Simulation summary

Within PBEsol, Ba3Ti2S7 in I4/mmm (at 1 GPa) is found to have an atomic volume of 23.0 Å³/atom.
Ti2Ta2SeS in Imma was studied in r²SCAN+D3(BJ), where its atomic volume equals 17.5 Å³/atom.
Within LDA, CaZrZnGa in F-43m, cubic is found to have an atomic volume of 19.3 Å³/atom.
Within rVV10, Mo₃S₄SeTe in Cm, monoclinic is found to have an atomic volume of 20.4 Å³/atom.
Within r²SCAN, V₅Pd in Cmmm, orthorhombic (-1.5% uniaxial strain along [001]) is found to have an atomic volume of 13.4 Å³/atom.
LiRbTe in F-43m, cubic was studied in PBEsol, where its atomic volume equals 38.4 Å³/atom.
Co₅Ni in P4/mmm, tetragonal was studied in r²SCAN, where its atomic volume equals 10.8 Å³/atom.
Within PBEsol, Hf₂Ti₃Ir in R-3m, rhombohedral is found to have an atomic volume of 17.5 Å³/atom.
Within WC, Au₂AgZn in Fm-3m, cubic (at 16 GPa) is found to have an atomic volume of 15.0 Å³/atom.
Within optB88-vdW, Au3SbSeTe3 in R3m is found to have an atomic volume of 27.8 Å³/atom.
ordered BeSe₀.₅Te₀.₅ in P-4m2, tetragonal was studied in r²SCAN, where its atomic volume equals 19.9 Å³/atom.
Ag₃BiTe₄ in C2/m, monoclinic was studied in r²SCAN, where its atomic volume equals 27.9 Å³/atom.
HfNb₃ in P4/mmm, tetragonal was studied in optB88-vdW, where its atomic volume equals 18.9 Å³/atom.
Within SCAN+rVV10, GaAl₃SbAs₃ in R3m, rhombohedral (-2.4% uniaxial strain along [1-100]) is found to have an atomic volume of 23.8 Å³/atom.
Within r²SCAN+D3(BJ), hexagonal zinc telluride in P6₃mc, hexagonal (+1.5% biaxial strain in the (10-10) plane) is found to have an atomic volume of 28.6 Å³/atom. When unstrained ZnTe (P63mc) is measured, the volume is 27.59 Å³/atom (diffraction).
HfNb₂Mn in Immm, orthorhombic was studied in HSE06, where its atomic volume equals 16.9 Å³/atom.
FePtNi₁₀ in C2/m, monoclinic was studied in MACE-MPA-0 (machine-learned potential), where its atomic volume equals 11.5 Å³/atom.
K₂SrZn₂S₄ in C2/m, monoclinic was studied in r²SCAN+SOC, where its atomic volume equals 25.6 Å³/atom.
AuIn₃As₂Te₂ in P-4m2, tetragonal (at 6 GPa) was studied in PBEsol, where its atomic volume equals 27.7 Å³/atom.
Within PBEsol, Cs₃Rb₃H₃BrCl₂ in Cm, monoclinic is found to have an atomic volume of 34.2 Å³/atom.
Within HSE06, BaCaBeSb₂ in Cmc2₁, orthorhombic (at 0.5 GPa) is found to have an atomic volume of 29.6 Å³/atom.
FeCoNi₂ in P4/mmm, tetragonal (+2% biaxial strain in the (001) plane) was studied in MEAM (force field), where its atomic volume equals 11.5 Å³/atom.
MgGa₃ in I4/mmm, tetragonal was studied in HSE06, where its atomic volume equals 18.4 Å³/atom.
Ca₄AuCu in I422, tetragonal (+2% biaxial strain in the (001) plane) was studied in HSE06, where its atomic volume equals 30.6 Å³/atom.
Within HSE06, BeMg₄SSe₄ in R3m, rhombohedral is found to have an atomic volume of 23.7 Å³/atom.
TiMo₆ in R-3m, rhombohedral was studied in PET-OMat-S (machine-learned potential), where its atomic volume equals 15.8 Å³/atom.
Within PBEsol, Sr₄PbS₅ in I4/m, tetragonal is found to have an atomic volume of 26.4 Å³/atom.
Sc₂HfN₂ in Immm, orthorhombic was studied in AM05, where its atomic volume equals 13.6 Å³/atom.
SrGaTaO₅ in C2/c, monoclinic was studied in SevenNet-l3i5 (machine-learned potential), where its atomic volume equals 14.1 Å³/atom.
Tl₂Ga₂S₃Te in P3m1, trigonal (at 2 GPa) was studied in r²SCAN+D3(BJ), where its atomic volume equals 25.3 Å³/atom.
Nb₃Au₂ in I4/mmm, tetragonal (+2.4% biaxial strain in the (001) plane) was studied in HSE06, where its atomic volume equals 18.0 Å³/atom. Experimentally, unstrained Nb3Au2 (I4/mmm) has a volume of 17.34 Å³/atom (diffraction).
Within MACE-MPA-0 (machine-learned potential), cubic ZrO2 in Fm-3m is found to have an atomic volume of 11.4 Å³/atom. Experiment gives it a volume of 10.99 Å³/atom (diffraction).